formula; symmetry; case; functional; remark; calculated E_gap [eV]; lab value
WMoS2Te2; -; sheet; vdW-DF-cx; -; 1.3; -
gahnite (ZnAl2O4); -; +2.4% biaxial strain in (001), no Poisson relaxation; HSE06@PBE; -; 5.6; -
TlScS2; P63/mmc, #194; -; GW (G0W0 from PBEsol); -; 1.4; band gap 1.51 eV (optical)
TaZrN2; P3m1; -; DFT (PBEsol); -; 0.0; -
Mg4CdHgAs4; Pm, #6; -; HSE06@PBE; -; 0.6; -
ZrSe2; P-3m1, #164; -4.5% axial strain in the [11-20] direction; HSE06 hybrid DFT; doubtful: so small a gap may close between the k-points; 0.1; unstrained ZrSe2 (1T, P-3m1): band gap 1.1 eV
SnSi5; P21/m, #11; biaxially strained by +2% in the (001) plane; DFT-LDA; -; 0.2; -
In2Cu; Fm-3m; -; DFT-LDA; -; 0.0; -
CrMoN2; Pmm2, #25; +2% biaxial strain in (001), no Poisson relaxation; DFT (PBE); -; 0.0; -
cubic perovskite SrZrO3; -; -; GW (G0W0 from LDA); -; 5.1; -
La2YLuO6; P3m1, #156; P3m1 configuration, 30% heteroatomic pairs; BLYP; -; 3.1; -
RbH8InN4; P4/n, #85; biaxially strained by -1.5% in the (001) plane; DFT (PBE); -; 2.6; -
NaBeAs; P63/mmc, #194; P63mc starting geometry; AM05; -; 1.3; -
Hf2ZrGeO8; P2; on the lattice of Hf2TiGeO8; revTPSS; -; 4.3; -
Li6Hf2O7; C2/c, #15; +2.4% axial strain in the [100] direction; HSE06@PBE; -; 5.9; -
WMoO6; -; isolated sheet; HSE06 hybrid DFT; -; 2.4; -
ZnSiO3; Cm, #8; -; PBEsol+D3(BJ); -; 1.0; -
Rb5Cd2As3; I4/mmm, #139; lattice parameters set to Cs5Cd2As3 values; HSE06 hybrid DFT; -; 0.0; -
KPtS6I; P-31c, #163; -; DFT (PBEsol); -; 0.2; -
MgAl2CGe; P3m1, #156; pressurized to 3 GPa; WC; -; 0.0; -
GeSiN2O; Cc, #9; biaxially strained by +0.5% in the (001) plane; HSE06@PBE; -; 5.3; -
K2ClI; Amm2, #38; -; HSE06@PBE; -; 4.9; -
LiC; Immm, #71; +2% biaxial strain in (001), no Poisson relaxation; HSE06@PBE; -; 4.8; -
ScInAlN3; Imm2; -; DFT (PBEsol); -; 1.9; -